Computed values

As measured, InSe (layered, R3m) has an electron affinity of 4.45 eV (few layers). DFT (LDA) predicts that a sheet of β-InSe (space group P63/mmc) (1 layer) has an electron affinity χ of 4.8 eV.
DFT-PBEsol predicts that a sheet of Hf₂ZrSeS₅ has an electron affinity χ of 5.2 eV.
HSE06@PBE gives the (010) surface of InGaAlP3 (space group Imm2) (4.0 Å film) an electron affinity χ of 3.5 eV.
DFT-PBE gives the (110) surface of LaNO4 (space group I41/amd) (5.0 Å film) an electron affinity χ of 3.2 eV.
DFT (LDA) gives the InGaNAs(112̄0) surface (space group R3m) (thickness t = 7.2 Å) an electron affinity χ of 4.5 eV.
HSE03 gives the (11-20) surface of HgZnSeTe (space group P3m1) (6.5 Å film) an electron affinity χ of 4.0 eV.
PBE+D4 gives the CuPt-ordered InGaSb₂(112̄0) surface (space group R3m) (thickness t = 6.7 Å) an electron affinity χ of 4.5 eV.
r²SCAN+D3(BJ) gives a sheet of Sb₂STe₂ (space group R3m) (3-layer) (remark: doubtful) an electron affinity χ of 3.9 eV.